Calculations on triclinic NiWB₂O₇ (space group P1, no. 1) with r2SCAN+U (remark: the magnetic order is undecided) yield a largest atomic moment of 1.70 μB, a magnetisation of 0.23 T and a lead of parallel spins over the best other order of 0.0 meV per magnetic atom.

With r2SCAN+D4, we obtain for hexagonal MoO₂ (molybdenum dioxide) (space group P6₃/mmc, no. 194) (temperature: 300) a lattice thermal conductivity in its best direction at 300 K by the Boltzmann equation in r2SCAN of 213.75 W/(m K), a mean lattice thermal conductivity with one isotope of each element at 300 K by the Boltzmann equation in r2SCAN of 169.23 W/(m K), a share of the heat-carrying phonons' scattering that is by four-phonon collisions at 300 K by the Boltzmann equation in r2SCAN of 1.3 %, a free path beyond which half of the heat is carried at 300 K by the Boltzmann equation in r2SCAN of 191.1 nm, a lattice thermal conductivity along a at 300 K by the Boltzmann equation in r2SCAN of 213.75 W/(m K) and a lattice thermal conductivity along b at 300 K by the Boltzmann equation in r2SCAN of 213.75 W/(m K).

Calculations on NiRu(BO3)2 (space group R-3) with r2SCAN+U yield a largest atomic moment of 1.70 μB, a magnetisation of 0.00 T and a lead of parallel spins over the best other order of -28 meV per magnetic atom.

Calculations on Cs5NiO4 (space group P21/c) with r2SCAN+U yield a bulk modulus of 14 GPa.

With r2SCAN meta-GGA, we obtain for the (110) facet of monoclinic BeB₂S₄ (space group Pc, no. 7) (remark: may be polar) a surface energy of 0.6 J/m².

Calculations on trigonal MgGa(CN₂)N (space group P3m1, no. 156) with r2SCANh yield an electronic permittivity of 3.77, a lowest optical vibration at Γ of 81 cm⁻¹ and a highest vibration at Γ, with the longitudinal shift of 2412 cm⁻¹.

With DFT (PBEsol), we obtain for Ni6Be5Zn3 (space group P4/mmm) a resistivity at 300 K of 7 μΩ cm.

Calculations on schafarzikite-type MgSb₂O₄ (temperature: 900, bands: hse06, carriers: holes, doping: 19) with perturbation theory (r2SCAN) yield an electronic permittivity, as AMSET was given it of 4.2.

Calculations on monoclinic Ti₂NbO₅N (space group P2₁/c, no. 14) with r2SCAN meta-GGA yield an energy of formation of -2.8 eV per atom.

With r2SCAN meta-GGA, we obtain for Sr2CdTeO6 (space group P21/c) a volume of 14 Å³ per atom.

With r2SCAN meta-GGA, we obtain for orthorhombic BaPbTi₂O₆ (space group Amm2, no. 38) an energy of formation of -3.0 eV per atom.

Calculations on TaIr (space group Cmcm) with r2SCAN meta-GGA yield a bulk modulus of 272 GPa.

Calculations on MnPdO4 (space group P21212) with r2SCAN+U yield an energy above competing phases of 35 meV/atom.

Calculations on hexagonal Ba₃SnO (space group P6₃/mmc, no. 194) with r2SCAN meta-GGA yield a shear modulus of 26 GPa and a Young's modulus of 62 GPa.

Calculations on rhombohedral Ca₂BN₂Cl (space group R-3m, no. 166) with r2SCAN with the gap of HSE06, with independent particles yield a highest principal long-wave refractive index of 1.94 and an energy of the single oscillator that stands for its dispersion of 8.4 eV.

With r2SCAN meta-GGA, we obtain for orthorhombic Mg₂TeS (space group Pna2₁, no. 33) an electronic permittivity of 4.52.

With r2SCAN+rVV10, we obtain for the (010) facet of orthorhombic ThPa₂Te₃ (space group Cmcm, no. 63) a surface energy of 0.7 J/m².

With r2SCAN meta-GGA, we obtain for triclinic BiAsO₃ (space group P-1, no. 2) an electronic permittivity of 5.09.

Calculations on the (110) facet of orthorhombic Ca₅Ga₂Sb₆ (space group Pbam, no. 55) with r2SCAN meta-GGA yield a surface energy of 0.6 J/m².

With r2SCAN, Reuss's bound at 300 K, we obtain for Al8Si15As9 (space group P-4m2) a Reuss bulk modulus at 300 K by r2SCAN of 81.7 GPa.

With derived from HSE06 and from r2SCAN's bands fitted to HSE06's (with spin-orbit coupling), we obtain for β-gallium(III) oxide a computed band gap with spin-orbit coupling of 4.18 eV. As measured, it has a band gap of 4.8 eV.

With evGW0 from r2SCAN, we obtain for tetragonal LiBe₂AlSe₄ (space group I-4, no. 82) a least direct gap by evGW0 of 4.51 eV.

With r2SCAN meta-GGA, we obtain for orthorhombic PbZrO₃ (PZO) (space group Imma, no. 74) a volume of 14 Å³ per atom. In experiments on PbZrO3 (Pbam), the volume is 14.25 Å³/atom (300 K, diffraction).

Calculations on 4H-aluminum nitride (space group P6₃mc, no. 186) with r2SCAN meta-GGA yield a largest coupling of a longitudinal thickness vibration of 2.9 %, a largest longitudinal piezoelectric strain coefficient of 2.8 pC/N, a largest longitudinal piezoelectric stress coefficient of 0.99 C/m², a largest transverse coefficient e31,f of a clamped film of 0.64 C/m², a largest longitudinal piezoelectric voltage coefficient of 35.3 mV m/N and a largest harvesting figure e31,f²/ε of 5.2 GPa.